First-principles data

ordered AlSn0.5Ge0.5SbTe4 (space group Pm, No. 6) by r2SCAN+rVV10 -> volume 30.3 Å³/atom
Nb4Ru4CN3 (space group P-1) by r2SCAN+rVV10 -> volume 12.0 Å³/atom
D019 WIr3 (space group P63/mmc) by DFT-PBEsol -> volume 14.3 Å³/atom; vs experimental value: volume = 14.35 Å³/atom (diffraction)
MgZn5Se6 (space group R3, No. 146) by DFT-PBEsol -> volume 22.9 Å³/atom